Computed values

Sc$_2$Te, (100)-oriented film, about 8 Å thick, with aluminum in place of the outermost scandium
functional: vdW-DF3-opt1
work function: 3.69 eV

hexagonal CuAuY$_2$Si$_2$ (P$\bar{6}$m2), substitutional Ni on the Cu site, 1-in-4 replacement
functional: SOGGA
substitution energy: -0.42 eV

rhombohedral AlSc$_6$N$_7$ (R$\bar{3}$), neutral interstitial N, 28-atom host supercell, chemical potentials taken from the elemental phases
functional: r2SCAN
formation energy: 3.16 eV

tetragonal Pd$_9$ZrHf$_2$ (P4/mmm), neutral Pd monovacancy (site 4 of 4), supercell of 24 atoms
functional: HSE06
remark: doubtful: the average over energy may be far from the value at the Fermi level itself, and can even change the other way
density of states within about 0.4 eV of the Fermi level: 0.334 states/eV per atom

Ga$_3$PAs$_2$, (010)-oriented film, ~10 Å thick ({10-10} of the parent hexagonal lattice), outermost As replaced by Sb
functional: HSE06
ionization energy: 4.27 eV

Sc4CuAg3O8 (R-3m)
functional: r2SCAN
hole mass (harmonic mean over directions): 0.947 m_e
energy of mixing from ScCuO2 and ScAgO2 in the R-3m structure: 12.22 meV/atom

(100) tetragonal Ga$_2$Ni$_2$Ba surface (I4/mmm), 4.2 Å thin film
functional: PBEsol
work function: 2.75 eV

orthorhombic ZnCd$_3$S$_2$Se$_2$ (Cmm2), substitutional Sb on the Se site, 1-in-8 replacement
functional: HSE06
remark: doubtful
calculated widest gap near the Fermi level: 0.773 eV

MoPd12 (Im-3)
functional: PET-OMat-S (machine-learned potential)
longitudinal speed of sound in a polycrystal: 4.414 km/s
transverse speed of sound in a polycrystal: 2.041 km/s
elastic Debye temperature: 272.6 K

4H-SnS$_2$, substitutional Au on the Sn site, 1-in-18 replacement
functional: HISS
remark: doubtful
calculated widest gap near the Fermi level: 1.403 eV
experiment: undoped SnS2 (4-layer polytype, P63mc): band gap 2.22 eV (optical absorption)

cubic FeK$_2$O$_6$I (Fm$\bar{3}$m), neutral Fe monovacancy, supercell of 40 atoms
functional: r2SCAN
remark: not the ground state
net spin moment of the cell: 18 μB
largest spin moment on one atom: 4.017 μB

tetragonal In$_2$CdGeN$_4$ (I$\bar{4}$2m), neutral N monovacancy, supercell of 32 atoms
functional: r2SCAN
largest shift of a host atom: 0.153 Å